Cs3RbLi2In2Cl12 (#160)
functional: r²SCAN
volume: 28 Å³ per atom

TaCrN2 (#156)
functional: MACE-MPA-0 (machine-learned potential)
volume: 11 Å³ per atom

GeSi5C6 (P3m1)
functional: GW (G₀W₀@PBE)
calculated band gap: 2.5 eV

L12 Fe3Ga
functional: CHGNet 0.3.0 (machine-learned potential)
volume: 12 Å³ per atom
observed: volume 12.45 Å³/atom (diffraction)

Mo2S2SeTe (#156)
functional: PBE+D3(BJ)
density of states within about 0.4 eV of the Fermi level: 0.083 states/eV per atom

MgY4ScIr2 (#166)
functional: PET-OMat-S (machine-learned potential)
lowest optical phonon at the zone centre (negative if imaginary): -42.66 cm⁻¹

laffittite (AgHgAsS3), -0.5% (001) biaxial strain
functional: PET-OMat-S (machine-learned potential)
volume: 23 Å³ per atom
observed: unstrained AgHgAsS3 (Cc): volume 21.86 Å³/atom (diffraction)

cubic germanium monosulfide (#225)
functional: LDA
volume: 19 Å³ per atom
observed: GeS (Pnma): volume 20.54 Å³/atom (diffraction)